PBEsol predicts that Al6CoRh3Ru2 in Pmmm (remark: doubtful: it includes the strain energy of another functional's geometry) has a heat of formation of -0.88 eV/atom.
PBEsol predicts that CuMg2O3 in P-3m1 has a heat of formation of -1.98 eV/atom.
LAK predicts that AsIn7P6 in R3m (remark: doubtful: it includes the strain energy of another functional's geometry) has a heat of formation of -0.45 eV/atom.
SevenNet-0+D3(BJ) (machine-learned potential) gives Bi2O6PbZr in R3 (R3 order with 20% unlike pairs) a heat of formation of -1.85 eV/atom.
PW91 gives ordered Cd0.2Hg0.8Te in I-4m2 a heat of formation of -0.28 eV/atom.
PET-OMat-S+D3(BJ) (machine-learned potential) gives ordered Cd0.5Hg0.5Br2 in P-4m2 a heat of formation of -0.86 eV/atom.
PET-OMat-S (machine-learned potential) predicts that AgFeH4 in Cmmm (remark: doubtful: it includes the strain energy of another functional's geometry) has a heat of formation of 0.31 eV/atom.
When Nb2O5 (P2/m) is measured, the formation enthalpy is -454 kcal/mol (high-temperature form, 298 K). PBEsol predicts that Nb2O5 in P2/m has a heat of formation of -2.71 eV/atom.
Experiment gives FePt (P4/mmm) a formation enthalpy of -46 kJ/mol (high-temperature direct synthesis calorimetry). rSCAN predicts that iron platinum in Pm-3m (remark: not the ground state; doubtful: it includes the strain energy of another functional's geometry) has a heat of formation of -0.16 eV/atom.
r2SCAN predicts that PbTi2SiO6 in P4mm has a heat of formation of -2.49 eV/atom.
PBE+U predicts that CrO9Rb2Si3 in P1 has a heat of formation of -2.81 eV/atom.
PBE predicts that C2N2Se2Sr in C2/c (remark: doubtful: it includes the strain energy of another functional's geometry) has a heat of formation of -0.33 eV/atom.
RPBE gives AlGaInSb3 in P1 (P1 order with 62% unlike pairs) (remark: doubtful: it includes the strain energy of another functional's geometry) a heat of formation of -0.15 eV/atom.
PBE predicts that Na2Li2Se3O in P3m1 has a heat of formation of -0.82 eV/atom.
MACE-MPA-0 (machine-learned potential) gives Cd6S3Se2Te in P3m1 a heat of formation of -0.59 eV/atom.
SevenNet-l3i5 (machine-learned potential) gives AuCl3Li2 in P-3m1 a heat of formation of -1.14 eV/atom.
PBEsol predicts that Y3ScO6 in R3 (remark: doubtful: it includes the strain energy of another functional's geometry) has a heat of formation of -3.63 eV/atom.
PBE gives KSTeY in R3m a heat of formation of -1.62 eV/atom.
rSCAN predicts that Mg6SbSn in Amm2 (remark: doubtful: it includes the strain energy of another functional's geometry) has a heat of formation of -0.09 eV/atom.
r2SCAN+D3(BJ)-ATM+SOC gives AlAuCl4 in R-3m (remark: doubtful: it includes the strain energy of another functional's geometry) a heat of formation of -0.63 eV/atom.
rVV10 gives AlGa2Sb3 in P3m1 (remark: doubtful: it includes the strain energy of another functional's geometry) a heat of formation of -0.14 eV/atom.
PBE gives AgBiNb2O6 in Pmm2 (remark: doubtful: it includes the strain energy of another functional's geometry) a heat of formation of -1.81 eV/atom.
LDA predicts that Sc2GaAlN4 in Cm (remark: doubtful: it includes the strain energy of another functional's geometry) has a heat of formation of -1.77 eV/atom.
PBE predicts that CoMg2 in P-3m1 has a heat of formation of 0.24 eV/atom.